DFT results

Au_{Ru} in U-Ru-Ga compound URuGa₅ (P4/mmm, #123) (25% Au) was studied in DFT-PBEsol (remark: not the ground state), where its a-axis lattice constant equals 4.290 angstrom and its average distance from the dopant site to its 8 nearest neighbors equals 2.593 angstrom. Ta_{W} (next to 3 S and 3 Se) in W₂S₃Se (P3m1, #156) (12.5% Ta) was studied in r²SCAN+D3(BJ), where its a-axis lattice constant equals 3.225 angstrom, its cell parameter along the c axis equals 12.44 angstrom, its average distance from the dopant site to its 6 nearest neighbors equals 2.487 angstrom and its relative change in volume per atom equals 0.575 %. potassium cadmium oxide (K₂CdO₂) (Pbcn, #60) was studied in DFT-r2SCAN, where its a-axis lattice constant equals 9.968 angstrom, its cell length b equals 6.173 angstrom and its cell parameter along the c axis equals 6.198 angstrom. Experimentally, it has a = 10.089, b = 6.186, c = 6.152 Å (diffraction, on the paper's own axes). Within DFT-r2SCAN, lanthanum rhodium silicide (LaRhSi₂) (P2₁/m, #11) is found to have an a-axis lattice constant of 4.520 angstrom, a cell length b of 4.128 angstrom and a cell parameter along the c axis of 8.374 angstrom. O_{N} (site 2 of 3) in yttrium scandium indium nitride (YScInN₃) (Imm2, #44) (1 in 15) was studied in DFT-PBEsol, where its a-axis lattice constant equals 3.299 angstrom, its cell length b equals 4.690 angstrom, its cell parameter along the c axis equals 9.856 angstrom, its average distance from the dopant site to its 6 nearest neighbors equals 2.388 angstrom and its relative change in volume per atom equals -0.080 %. Within DFT-r2SCAN, hcp Ru (P63/mmc) is found to have an a-axis lattice constant of 2.703 angstrom and a cell parameter along the c axis of 4.265 angstrom. Experiment gives Ru (P63/mmc) a = 2.71, c = 4.28 Å (hcp, 298 K). Within DFT-r2SCAN, Mn_{Ti} (3-fold site) in tungsten titanium carbide (WTiC₂) (P31m, #157) (1 in 9) is found to have an a-axis lattice constant of 5.198 angstrom, a cell parameter along the c axis of 5.711 angstrom, an average distance from the dopant site to its 3 nearest neighbors of 1.932 angstrom and a relative change in volume per atom of -1.031 %. Within DFT-r2SCAN, La2HfRh4Ge3 (P-4m2) is found to have an a-axis lattice constant of 4.209 angstrom and a cell parameter along the c axis of 10.85 angstrom. Within DFT-r2SCAN, Cl_{As} in indium arsenide (InAs) (1 in 16) is found to have an a-axis lattice constant of 6.161 angstrom, an average distance from the dopant site to its 4 nearest neighbors of 2.865 angstrom and a relative change in volume per atom of 2.620 %. scandium bismuth sulfide (ScBiS₂) (P1, #1) was studied in DFT-r2SCAN, where its a-axis lattice constant equals 3.915 angstrom, its cell length b equals 6.422 angstrom and its cell parameter along the c axis equals 8.209 angstrom. Tc_{Ru} in C54 RuAl₂ (1 in 8) was studied in DFT-r2SCAN, where its a-axis lattice constant equals 4.694 angstrom, its cell length b equals 7.989 angstrom, its cell parameter along the c axis equals 8.835 angstrom, its average distance from the dopant site to its 10 nearest neighbors equals 2.639 angstrom and its relative change in volume per atom equals 0.450 %. Co_{Ge} in GeSe₂ (I4̄2d, #122) (1 in 10) was studied in DFT-r2SCAN, where its a-axis lattice constant equals 5.929 angstrom, its cell parameter along the c axis equals 9.467 angstrom, its average distance from the dopant site to its 4 nearest neighbors equals 2.276 angstrom and its relative change in volume per atom equals -1.689 %. Within DFT-r2SCAN, As substituting for Te (site 3 of 5) in Ge7S2Te5 (Cm) (1 in 15) is found to have an a-axis lattice constant of 7.908 angstrom, a cell length b of 4.023 angstrom, a cell parameter along the c axis of 23.24 angstrom, an average distance from the dopant site to its 6 nearest neighbors of 2.868 angstrom and a relative change in volume per atom of -0.443 %. Within DFT-PBEsol, NiAs-type TiS is found to have an a-axis lattice constant of 3.206 angstrom and a cell parameter along the c axis of 6.409 angstrom. As measured, it has a = 3.299, c = 6.38 Å (diffraction). Pt_{Fe} in Fe-Ga compound FeGa₅ (I4/mcm, #140) (1 in 8) was studied in DFT-r2SCAN, where its a-axis lattice constant equals 6.369 angstrom, its cell parameter along the c axis equals 9.534 angstrom, its average distance from the dopant site to its 10 nearest neighbors equals 2.651 angstrom and its relative change in volume per atom equals 0.983 %. Within DFT-HSE06, N_{O} (site 1 of 3) in melilite-type Sr₂CuSi₂O₇ (3.57% N) is found to have an a-axis lattice constant of 8.132 angstrom, a cell parameter along the c axis of 5.101 angstrom, an average distance from the dopant site to its 2 nearest neighbors of 1.728 angstrom and a relative change in volume per atom of 0.692 %. Within DFT-r2SCAN, Au3Cu7Ga4 (P-1) is found to have an a-axis lattice constant of 4.079 angstrom, a cell length b of 6.469 angstrom and a cell parameter along the c axis of 8.094 angstrom. YHfCu10 (Pmmm) was studied in DFT-r2SCAN, where its a-axis lattice constant equals 4.038 angstrom, its cell length b equals 4.906 angstrom and its cell parameter along the c axis equals 8.488 angstrom. Within DFT-PBEsol, Mg substituting for Mn in TbMn2Si2 (I4/mmm) (1 in 10) (remark: not the ground state) is found to have an a-axis lattice constant of 3.868 angstrom, a cell parameter along the c axis of 10.28 angstrom, an average distance from the dopant site to its 4 nearest neighbors of 2.497 angstrom and a relative change in volume per atom of 2.322 %. Within DFT-r2SCAN, Al4Si (I4/m) is found to have an a-axis lattice constant of 6.242 angstrom, a cell parameter along the c axis of 3.954 angstrom, a density of 2.932 g/cc, an average nearest-neighbor distance ⟨d_NN⟩ of 2.784 angstrom and a shortest interatomic distance of 2.783 angstrom. Within DFT-r2SCAN, Co_{Ni} (site 2 of 3) in barium nickel oxide (Ba₆Ni₅O₁₅) (R32, #155) (1 in 5) is found to have an a-axis lattice constant of 9.934 angstrom, a cell parameter along the c axis of 12.71 angstrom, an average distance from the dopant site to its 6 nearest neighbors of 1.909 angstrom and a relative change in volume per atom of -0.138 %. C substituting for O (site 1 of 2) in Ta2VO6 (P42/mnm) (1 in 24) was studied in DFT-r2SCAN (remark: not the ground state), where its a-axis lattice constant equals 4.747 angstrom, its cell parameter along the c axis equals 9.158 angstrom, its average distance from the dopant site to its 3 nearest neighbors equals 1.961 angstrom and its relative change in volume per atom equals -0.478 %. Within DFT-r2SCAN, Al_{Ga} in Rh-Ga compound Rh₇Ga (Fm3̄m, #225) (1 in 4) is found to have an a-axis lattice constant of 7.595 angstrom, an average distance from the dopant site to its 12 nearest neighbors of 2.679 angstrom and a relative change in volume per atom of -0.098 %. Within DFT-r2SCAN, N_{C} in rocksalt NbC (1 in 27) is found to have an a-axis lattice constant of 4.480 angstrom, an average distance from the dopant site to its 6 nearest neighbors of 2.295 angstrom and a relative change in volume per atom of -0.115 %. Within DFT-r2SCAN, tin germanide (SnGe) (R3m, #160) is found to have an a-axis lattice constant of 4.334 angstrom and a cell parameter along the c axis of 42.49 angstrom. Within DFT-r2SCAN, Au substituting for Co (next to 4 Co and 8 Pt) in FeCo2Pt3Ni2 (P4mm) (25% Au) is found to have an a-axis lattice constant of 2.786 angstrom, a cell parameter along the c axis of 13.61 angstrom, an average distance from the dopant site to its 12 nearest neighbors of 2.786 angstrom and a relative change in volume per atom of 3.360 %. C_{N} (site 1 of 3) in yttrium scandium indium nitride (Y₂Sc₃InN₆) (C2, #5) (1 in 18) was studied in DFT-r2SCAN, where its a-axis lattice constant equals 5.741 angstrom, its cell length b equals 9.918 angstrom, its cell parameter along the c axis equals 5.712 angstrom, its average distance from the dopant site to its 6 nearest neighbors equals 2.353 angstrom and its relative change in volume per atom equals 0.674 %. Within DFT-r2SCAN, lanthanum yttrium antimonide (La₃YSb₄) (Cmmm, #65) is found to have an a-axis lattice constant of 9.158 angstrom, a cell length b of 12.95 angstrom and a cell parameter along the c axis of 4.583 angstrom. Within DFT-r2SCAN, Sn_{Ti} in titanium nitride (Ti₃N) (R3̄c, #167) (1 in 24) is found to have an a-axis lattice constant of 5.144 angstrom, a cell parameter along the c axis of 14.50 angstrom, an average distance from the dopant site to its 2 nearest neighbors of 2.461 angstrom and a relative change in volume per atom of 1.053 %. Within DFT-PBEsol, a (100)-oriented slab of strontium oxide (SrO₂) (about 10 Å thick) is found to have an a-axis lattice constant of 4.859 angstrom, a cell length b of 8.150 angstrom, an average nearest-neighbor distance ⟨d_NN⟩ of 1.806 angstrom and a vertical height h between the lowest and highest atoms of 9.010 angstrom. Zr_{Hf} in Hf-Pd-Al compound HfPd₄Al₃ (R3̄m, #166) (1 in 4) was studied in DFT-r2SCAN, where its a-axis lattice constant equals 4.410 angstrom, its cell parameter along the c axis equals 21.85 angstrom, its average distance from the dopant site to its 14 nearest neighbors equals 2.940 angstrom and its relative change in volume per atom equals 0.262 %. Sc_{Hf} in Hf-Au-Cu compound HfAuCu₄ (F4̄3m, #216) (1 in 4) was studied in DFT-r2SCAN, where its a-axis lattice constant equals 6.893 angstrom, its average distance from the dopant site to its 16 nearest neighbors equals 2.897 angstrom and its relative change in volume per atom equals 0.170 %.